Calculated properties

At the r2SCAN level, GaSi3P (space group #9) shows an average volume per atom of 20.1 Å3/atom.

In experiments on K2Ag2SnSe4 (monoclinic), the density is 4.845 g/cm³ (single crystal, X-ray density). According to PBE, K2Ag2SnSe4 (space group P2/c) has a ρ of 4.59 g/cc, a decomposition energy (negative if stable) of -3 meV per atom and a cohesive energy (E_coh) of 2.91 eV/atom.

According to r²SCAN+rVV10, AgMnF4 (space group P21/c) has a ρ of 5.13 g/cc, a decomposition energy (negative if stable) of -8 meV per atom and a cohesive energy (E_coh) of 4.03 eV/atom.

At the PBEsol level, Si6C8N3F15 (space group #143) shows an enthalpy of formation of -2.03 eV/atom.

In experiments on Bi2O3 (β, tetragonal, P-421c), the band gap is 2.58 eV. According to r²SCAN+rVV10, bismuth sesquioxide (Bi2O3) (space group #31) has a calculated smallest direct gap of 1.48 eV.

According to r2SCAN, KPt3In4 (space group #123) has an enthalpy of formation of -0.51 eV/atom.

According to r²SCAN+D4, ZrIrBi (space group #216) has an average volume per atom of 22.1 Å3/atom.

Measurements on Y(OH)3 (P63/m) find a density of 3.81 g/cm³ (hexagonal). At the r²SCAN+rVV10 level, hexagonal yttrium trihydroxide (space group #176) shows a ρ of 3.91 g/cc, a decomposition energy (negative if stable) of -28 meV per atom and a cohesive energy (E_coh) of 4.99 eV/atom.

At the r2SCAN level, Ca4La2Co9Ni4Sb (space group I4/mcm) shows a magnetic moment per atom of 0.84 μB/atom.

At the r²SCAN+U level, Ba2CoNbO6 (space group #225) (non-spin-polarized) shows an average volume per atom of 12.6 Å3/atom.

At the HSE06 level, Rb2LiAlF6 (space group #225) shows a calculated energy band gap of 9.74 eV.

According to PBE, ScZrBi (space group #139) has a ρ of 7.83 g/cc, a cohesive energy (E_coh) of 4.77 eV/atom and an electronic DOS g(E_F) of 1.18 per eV per atom.

At the r²SCAN+rVV10 level, BiMnSe2Br (space group #160) shows a max. atomic moment of 4.47 Bohr magnetons, a saturation magnetisation μ_0M_s of 0.00 T and an energetic preference for ferromagnetism over the lowest-lying alternative ordering of -2 meV per magnetic atom.

At the r²SCAN+rVV10 level, MnTcCl6 (space group #146) (remark: the magnetic order is undecided) shows a magnetic moment per atom of 0.25 μB/atom.

According to HSEsol, BaSnS3 (space group #62) has an enthalpy of formation of -1.28 eV/atom.

According to a learned potential, on a structure that the potential relaxed and DFT didn't, LiNd3YbNiO8 (space group #38) has a V_MLIP (MLIP-relaxed geometry, not DFT-relaxed) of 12.54 Å3/atom, an E_f (MLIP energy and geometry, not DFT-relaxed) of -3.095 eV/atom and a MLIP energy above competing phases (MLIP-relaxed structure, no DFT relaxation) of 27 meV per atom.

At the HSE06 level, LaYAg2Te4 (space group #164) shows a calculated smallest direct gap of 1.49 eV.

According to r2SCAN, SrLu2SnO6 (space group #4) has an enthalpy of formation of -3.12 eV/atom.

At the r2SCAN level, Cs2MgSn (space group #152) shows a ρ of 3.43 g/cc, a decomposition energy (negative if stable) of 80 meV per atom and a cohesive energy (E_coh) of 1.76 eV/atom.

Experiment gives TlAgTe2 (phase not stated) a band gap of 0.6 eV. According to HSE06, chalcopyrite TlAgTe2 has a calculated energy band gap of 0.07 eV.

In the lab, SnO (P4/nmm) shows a volume of 18.13 Å³/atom (296 K, diffraction). According to r²SCAN+rVV10, α-SnO (space group P4/nmm) has an average volume per atom of 17.2 Å3/atom.

At the r²SCAN+U level, NaMn2O4 (space group P-1) shows a max. atomic moment of 3.31 Bohr magnetons, a saturation magnetisation μ_0M_s of 0.00 T and an energetic preference for ferromagnetism over the lowest-lying alternative ordering of -23 meV per magnetic atom.

According to r²SCAN+U, Mn2TiO4(OH)2 (space group #12) has a magnetic moment per atom of 0.00 μB/atom.

At the r²SCAN+rVV10 with independent particles and HSE06's gap, at long wavelengths level, rubidium indium selenide (RbInSe2) (space group #140) (gap: HSE06, wavelength: 589, thickness: 500) shows a static refractive index in the independent-particle approximation of 2.32 and a long-wavelength birefringence in the independent-particle approximation of 0.207.

According to r²SCAN+rVV10, Tl4Au5Te4 (space group #12) has a magnetic moment per atom of 0.00 μB/atom.

At the r²SCAN+rVV10 level, VTcI6 (space group #43) shows an energetic preference for ferromagnetism over the lowest-lying alternative ordering of -154 meV per magnetic atom.

According to r²SCANh, LaAgO2 (space group Pnma) has an average volume per atom of 17.2 Å3/atom.

According to r2SCAN, Y2Pd3ZnSi2 (space group #4) has a ρ of 7.29 g/cc, a decomposition energy (negative if stable) of 73 meV per atom, a cohesive energy (E_coh) of 4.78 eV/atom and an electronic DOS g(E_F) of 0.36 per eV per atom.

At the linear response in r²SCAN level, LiCa2Zn (space group #225) shows an electron-phonon mass enhancement parameter λ at the r2SCAN level of 0.37.

At the r2SCAN level, Cr2SbO6 (space group #136) shows a magnetic moment per atom of 0.56 μB/atom.

As measured, SnCl2 (Pnma) has a band gap of 3.9 eV (300 K, diffuse reflectance). According to r²SCAN+rVV10, tin dichloride (SnCl2) (space group #31) has a calculated smallest direct gap of 3.40 eV.

According to r2SCAN, Pt2CuAl (space group P4/mmm) has a ρ of 14.51 g/cc, a cohesive energy (E_coh) of 5.46 eV/atom and an electronic DOS g(E_F) of 0.18 per eV per atom.